Simulation summary

Crystal; Symmetry; System; observed; Method; Remark; Cell volume per atom [Å^3/atom]
SnSiGe₂; No. 6; -1.5% (100) biaxial strain; -; DFT (PBE); -; 25.2
Cs₃NiF₆; No. 2; -; -; PBE+U; -; 21.5
Bh-ordered CoPt; -; pressurized to 4 GPa; CoPt (P4/mmm) at ambient pressure: volume = 13.34 Å³/atom (diffraction); PET-OMat-S (machine-learned potential); -; 13.3
SrPbTi₂O₆; No. 99; pressurized to 7.5 GPa; -; SevenNet-l3i5 (machine-learned potential); -; 12.0
SrCd₂As₂; No. 164; -; -; r2SCAN meta-GGA; -; 26.0
Li₅SbO₅; No. 12; -; volume = 9.64 Å³/atom (diffraction); SevenNet-l3i5 (machine-learned potential); -; 10.1
Ga₂AlAs₃; No. 119; -; -; DFT (PBE); -; 23.7
YInAl2N4; P2/m; -; -; DFT (PBEsol); -; 10.8
In₅Ga₃N₈; No. 81; +1% (001) biaxial strain; -; GFN1-xTB (tight binding); -; 15.6
SnZnO₂; No. 166; pressurized to 12 GPa; -; r2SCAN meta-GGA; -; 11.7
Li₂Zn₃Te₄; No. 215; -; -; DFT (PBEsol); -; 26.0
Na₂H₂OTe; No. 6; -; -; SevenNet-0 (machine-learned potential); -; 19.0
AlCu; P4/mmm; -2% biaxial strain in the (110) plane; unstrained AlCu (C2/m): volume = 14.03 Å³/atom (diffraction); r2SCAN meta-GGA; -; 12.6
ScCu2InO4; C2/m; -; -; SevenNet-l3i5+D3(BJ) (machine-learned potential); -; 13.3
polydymite (Ni₃S₄); -; +1.5% uniaxial strain parallel to [111]; unstrained Ni3S4 (Fd-3m): volume = 15.10 Å³/atom (diffraction); PET-OMat-S (machine-learned potential); -; 15.0
HfSnSi2O8; I-4m2; -; -; SevenNet-0 (machine-learned potential); -; 11.1
CdHgSe₂; No. 160; -; -; r2SCAN meta-GGA; -; 29.3
NiSi; No. 123; -; NiSi (Pnma): volume = 12.15 Å³/atom (diffraction); SevenNet-l3i5 (machine-learned potential); doubtful: it relaxed to a cell whose proportions differ from the given one's by over 8%; 11.3
Fe₂PdNi; No. 123; -1.5% (001) biaxial strain; -; MACE-MPA-0 (machine-learned potential); -; 12.5
Mo₂TiSe₆; No. 164; -; -; rev-vdW-DF2; -; 20.5
LaBiAl₂O₆; No. 123; -; -; DFT-LDA; -; 10.4
AuGaC₂O₆; No. 148; -; -; PET-OMat-S (machine-learned potential); -; 11.4
Sn₃Ge₅; No. 156; pressurized to 0.5 GPa; -; DFT (PBE); -; 28.1
CaMnS₃; No. 186; -; -; DFT (PBE); -; 20.5
La₃Pt₃Bi₄; No. 220; -; -; DFT (PBEsol); -; 25.8
FeCoPt; C2/m; +3% biaxial strain in the (100) plane; -; MACE-MPA-0 (machine-learned potential); -; 13.7
Ac; No. 225; -; -; CHGNet 0.3.0 (machine-learned potential); -; 45.4
rock-salt SrS; No. 225; -; volume = 27.27 Å³/atom (diffraction); rSCAN; -; 27.5
TiO2; P3221; -; TiO2 (P42/mnm): volume = 10.39 Å³/atom (300 K, diffraction); PBE+U; -; 20.6
W₂HfSnS₈; No. 12; -; -; DFT (PBEsol); -; 20.8
InAuO; Cmme; at 6 GPa; -; DFT (PBE); -; 18.8
Hf₂ZrS₆; No. 148; -; -; PBE+D3(BJ); -; 21.6